CdO₂Sn (Imma) / SevenNet-0+D3(BJ) (machine-learned potential) / V/N: 15.9 Å³ per atom
ordered Ta₁.₅Nb₀.₅O₅ (Pmm2), biaxial ε∥ = +1.5%, (001) plane / DFT (PBE) / V/N: 13.0 Å³ per atom
Co₃GeNi₂Tb (P6₃/mmc) / DFT (PBE) / V/N: 13.5 Å³ per atom
Nb (niobium), biaxial ε∥ = +2%, (001) plane / DFT (r2SCAN) / V/N: 18.3 Å³ per atom; vs experimental value: unstrained Nb (Im-3m): volume 17.98 Å³/atom (diffraction)